DFT-PBEsol gives S5 Se3 Sn4 [R3m] (-1.5% uniaxial strain along [1-100]) a calculated band gap of 0.38 eV. Experimentally, unstrained SnS1.25Se0.75 (alloy, P-3m1) has an optical gap of 1.71 eV (300 K, piezoreflectance). DFT-PBE predicts that InBAsSb [Pmm2] (remark: without LO-TO splitting) has a highest zone-center phonon of 599 cm-1. SevenNet-l3i5 (machine-learned potential) predicts that Mg5 O6 Zn1 [C2/m] (-1.5% biaxial strain in the (010) plane) has an energy relative to the unstrained cell of 4.330 meV/atom and a mean in-plane stress, positive in tension of -4.859 GPa. DFT-PBEsol predicts that Ge2 Hf1 O8 Sn1 [Cmm2] has a lattice constant a of 6.498 Å, a lattice constant b of 6.537 Å, a lattice constant c of 6.124 Å, a density of 7.281 g/cm³, a mean distance to the nearest neighbour of 1.930 Å and a shortest distance from O to its first shell of neighbours of 1.899 Å. DFT-PBEsol gives Hf1 O5 W1 [I4mm] an electron effective mass of 0.44 m_e. PET-OMAD-S (machine-learned potential) gives Cl2 Cu3 P2 Sb1 [Fmm2] (remark: without LO-TO splitting) a highest zone-center phonon of 409 cm-1. MACE-MPA-0 (machine-learned potential) gives O6 Sr2 Ta1 Ti1 [P4/mmm] (+3% uniaxial strain along [100]) a volume of 13.2 Å³/atom. DFT-HSE06 gives O10 Ta3 V1 [Pm] (at 10 GPa) a calculated smallest direct gap of 3.267 eV. SevenNet-l3i5 (machine-learned potential) gives S2 Te1 Y2 [I4$_{1}$md] (remark: without LO-TO splitting) a highest zone-center phonon of 311 cm-1. PBE0 predicts that Hf3 O8 Ti1 [P-43m] has a calculated band gap of 5.86 eV. DFT-PBEsol gives C6 Ta3 V7 [P-62m] a volume of 10.2 Å³/atom. DFT-r2SCAN gives a two-dimensional structure of S4 Sn1 Zr1 an ionization potential of 6.86 eV. PBE+U predicts that Cd2 Mn1 O3 [Immm] has a volume of 12.9 Å³/atom. PBE0@PBE predicts that Hf1 O8 Si2 Sn1 [P2] (+2% biaxial strain in the (010) plane, other dimensions held) has a calculated smallest direct gap of 5.496 eV. DFT-PBE predicts that Ce1 In2 O6 Pb1 [R32] has a hole mass (harmonic mean over directions) of 2.224 m_e. PET-MAD-S 1.6 (machine-learned potential) gives Al1 In1 N2 [P3m1] (+1% biaxial strain in the (10-10) plane) a volume of 13.0 Å³/atom. DFT-PBEsol predicts that Zr2W2C3 [R3m] has a formation energy of -0.51 eV/atom. PBE+D3(BJ) predicts that CsLuC2O6 [C2/c] has a volume of 15.4 Å³/atom. SevenNet-0+D3(BJ) (machine-learned potential) gives S1 Se1 Te2 W2 [P3m1] (+1.5% biaxial strain in the (0001) plane) a lowest optical phonon at the zone centre (negative if imaginary) of 15.09 cm⁻¹. DFT (LDA) gives PbAl2TiO6 [P-3m1] a magnetic moment of 0.00 μB/atom. DFT-PBEsol gives Si2 Ti1 Zr1 [Pmc2$_{1}$] (+2% uniaxial strain along [001], other dimensions held) a density of states within about 0.2 eV of the Fermi level of 0.311 states/eV per atom, an energy relative to the unstrained cell of 4.346 meV/atom and a uniaxial stress, positive in tension of 4.381 GPa. PET-OMat-S (machine-learned potential) predicts that Se5 Sn1 W1 [I4mm] (remark: without LO-TO splitting) has a highest zone-center phonon of 313 cm-1. DFT-PBEsol gives 10H-ZnS [P6$_{3}$mc] (+3% uniaxial strain along [11-20]) a lattice constant a of 3.780 Å, a lattice constant c of 30.75 Å, a density of 4.167 g/cm³, a mean distance to the nearest neighbour of 2.321 Å, a shortest distance from S to its first shell of neighbours of 2.320 Å and a longest distance from S to its first shell of neighbours of 2.337 Å. As measured, unstrained ZnS (phase not stated) has a density of 4.1 g/cm³. As measured, unstrained ZnS (wurtzite 10H, P63mc) has a = 3.824, c = 31.2 Å. DFT-PBEsol predicts that ScCu2GaO4 [P-3m1] has a lowest optical phonon at the zone centre (negative if imaginary) of 42.94 cm⁻¹, a mean electronic relative permittivity of 6.064 and a long-wavelength refractive index (mean over directions) of 2.463. DFT-PBEsol predicts that K1 La1 O6 Sn2 [P4/mmm] (+2.25% shear strain between [110] and [001]) has a mean distance to the nearest neighbour of 2.179 Å, a shortest distance from Sn to its first shell of neighbours of 2.007 Å and a longest distance from Sn to its first shell of neighbours of 2.072 Å. PBE+SOC gives RuSe2 [Pnnm] (-0.8% uniaxial strain along [010]) a calculated smallest direct gap of 1.156 eV. DFT-PBE gives C2 K2 Pd1 [P-3m1] (-1.2% uniaxial strain along [0001]) a lattice constant a of 5.178 Å, a lattice constant c of 5.222 Å, a density of 2.857 g/cm³, a mean distance to the nearest neighbour of 2.116 Å, a shortest distance from C to its first shell of neighbours of 1.268 Å and a longest distance from C to its first shell of neighbours of 1.268 Å. In the lab, unstrained C2 K2 Pd1 (P-3m1) shows a = 5.106 Å (298 K, neutron powder diffraction). DFT-PBEsol gives Cd1 Li1 O4 P1 [Pnma] (-2.25% uniaxial strain along [100], other dimensions held) a calculated smallest direct gap of 3.419 eV. WC predicts that Pb1 S1 Sn1 Te1 [Pmm2] (+1% biaxial strain in the (001) plane) has a calculated band gap of 0.00 eV. PET-OMat-S (machine-learned potential) predicts that Ge2 Pb1 Si1 [P-4m2] (+1.2% uniaxial strain along [100]) has a volume of 27.3 Å³/atom. PET-MAD-S 1.6 (machine-learned potential) gives Hf2 Mo3 N6 W1 [P3m1] a volume of 10.6 Å³/atom. PET-OMat-S (machine-learned potential) predicts that C1 Ge3 [P-6m2] has a volume of 18.1 Å³/atom.